First-principles data

Calculations on alpha-Bi2O3 in P21/c (+1.5% biaxial strain in the (010) plane) with DFT (r2SCAN) yield an average electron effective mass of 0.85 m0.
With WC, we obtain for ordered PtGe₀.₅Si₀.₅ in Pmc2₁, no. 26 (uniaxial strain ε = +1.6% along [100]) a calculated VBM–CBM gap of 0.00 eV.
With r2SCAN+D3(BJ), we obtain for MnC₂O₆ in P2₁/c, no. 14 ((001) in-plane biaxial strain of -1.2%) a V/N of 13.2 Å3/atom. In the lab, unstrained MnC2O6 (C2/c) shows a volume of 14.68 Å³/atom (diffraction).
Calculations on In₂AlAs₃ in P3m1, no. 156 with SevenNet-l3i5 (machine-learned potential) yield a lowest Γ-point phonon frequency excluding acoustic modes (imaginary reported as negative) of 41.03 cm^-1.